DFT results

GGA-PBE gives monoclinic Na3YIn2S6 (C2/m) (remark: doubtful: it includes the strain energy of another functional's geometry) a ΔHf of -1.20 eV/atom. r²SCAN predicts that rhombohedral BiAlO3 (R3c) (remark: doubtful: it includes the strain energy of another functional's geometry) has a ΔHf of -2.26 eV/atom. SevenNet-l3i5 (machine-learned potential) predicts that rhombohedral Li3AgH4F8 (R-3m) has a ΔHf of -2.06 eV/atom. GGA-PBEsol gives rhombohedral ordered AlP0.75Sb0.125As0.125 (R3m) a ΔHf of -0.44 eV/atom. GGA-PBEsol gives rhombohedral YScAl2O6 (R3) a ΔHf of -3.24 eV/atom. GGA-PBEsol predicts that CrB-type SrSi (remark: doubtful: it includes the strain energy of another functional's geometry) has a ΔHf of -0.51 eV/atom. In the lab, SrSi (Cmcm) shows a formation enthalpy of -103.4 kJ/mol, or -0.5358 eV/atom (powder, 298 K, Knudsen effusion mass spectrometry and weight loss). revPBE+D3(BJ) gives monoclinic Tl3Ga3Se5Te (Cm) (remark: doubtful: it includes the strain energy of another functional's geometry) a ΔHf of -0.29 eV/atom. DFT-LDA gives monoclinic ordered NiPS1.5Te1.5 (Cm) (remark: doubtful: it includes the strain energy of another functional's geometry) a ΔHf of -0.15 eV/atom.